We ran DFT (PBEsol) on monoclinic NbWTi₂O₈ (space group Cm) ((001)-plane biaxial strain: -0.5%) and found that its volume is 12.2 Å^3/atom.
We ran MEAM (force field) on cubic CoAl₃ (space group Pm3̄m) (ε_[111] = +1.5%, uniaxial) and found that its volume is 13.9 Å^3/atom.
Experimentally, WO2 (P21/c) has a volume of 11.09 Å³/atom (diffraction). When rutile WO₂ (space group P4₂/mnm) is calculated with DFT (PBEsol), the volume is 11.0 Å^3/atom.
As measured, Ta (Im-3m) has a volume of 18.01 Å³/atom (diffraction). When bcc Ta is calculated with DFT-LDA, the volume is 17.3 Å^3/atom.
When Rb2CsScF6 (space group I4/m) (+2.4% biaxial strain in the (110) plane) is calculated with DFT-LDA, the volume is 19.0 Å^3/atom.
In the lab, ZnSe (F-43m) shows a volume of 22.55 Å³/atom (diffraction). When hexagonal ZnSe (space group P6₃/mmc) is calculated with PBE+D3(BJ), the volume is 18.6 Å^3/atom.
Measurements on SrCoO3 (Pm-3m) find a volume of 11.23 Å³/atom (diffraction). When perovskite SrCoO₃ (↑↓↑↓ spin stacking of (111) planes) is calculated with DFT (PBE), the volume is 11.4 Å^3/atom.
We ran MACE-MPA-0 (machine-learned potential) on TaCr5N6 (space group P-6m2) (+1.5% biaxial strain in the (0001) plane) and found that its volume is 8.9 Å^3/atom.
We ran DFT (PBEsol) on CoCuAl (space group Imma) and found that its volume is 12.2 Å^3/atom.
When tetragonal SrPbTi₂O₆ (space group P4mm) is calculated with MACE-MPA-0 (machine-learned potential), the volume is 12.6 Å^3/atom.
When trigonal PbGaSnH (space group P3m1) is calculated with DFT (r2SCAN), the volume is 21.3 Å^3/atom.
In the lab, unstrained ZnS (10-layer polytype, P63mc) shows a volume of 19.76 Å³/atom (diffraction). When 10H-ZnS ((101̄0)-plane biaxial strain: -1.5%) is calculated with PET-OMat-S (machine-learned potential), the volume is 19.8 Å^3/atom.
When orthorhombic CrW₂CN₂ (space group Amm2) is calculated with PET-OMat-S (machine-learned potential), the volume is 9.7 Å^3/atom.
When monoclinic MgVAsO₆ (space group Cm) (P = 1.5 GPa) is calculated with DFT (PBEsol), the volume is 10.7 Å^3/atom.
We ran DFT (r2SCAN) on NaMnBi (space group P4/nmm) (+1.5% biaxial strain in the (110) plane) and found that its volume is 26.7 Å^3/atom.
In experiments on HfO2 (Pbca), the volume is 11.04 Å³/atom (diffraction). When antipolar orthorhombic HfO₂ is calculated with MACE-MPA-0 (machine-learned potential), the volume is 11.7 Å^3/atom.
In experiments on Bi2O3 (P-421c), the volume is 16.88 Å³/atom (diffraction). We ran MACE-MPA-0 (machine-learned potential) on tetragonal β-Bi₂O₃ and found that its volume is 19.0 Å^3/atom.
We ran DFT (PBEsol) on orthorhombic CuZn₃Sn₂ (space group Pmm2) ((100)-plane biaxial strain: +0.5%) and found that its volume is 18.8 Å^3/atom.
We ran WC on rhombohedral Sc₂RuFeO₆ (space group R3) and found that its volume is 10.8 Å^3/atom.
We ran WC on Cu3Au-type PtNi₃ and found that its volume is 11.8 Å^3/atom.
When NbMoV2O8 (space group Pmmm) (+0.8% biaxial strain in the (001) plane) is calculated with DFT (PBE), the volume is 11.1 Å^3/atom.
When tetragonal ReMoO₆ (space group P42₁2) is calculated with MACE-MPA-0 (machine-learned potential), the volume is 13.9 Å^3/atom.
We ran WC on rhombohedral Hg₅S₃Se₂ (space group R3̄m) and found that its volume is 21.7 Å^3/atom.
When Sn2Ge3S5 (space group C2/m) is calculated with PET-OMat-S (machine-learned potential), the volume is 22.2 Å^3/atom.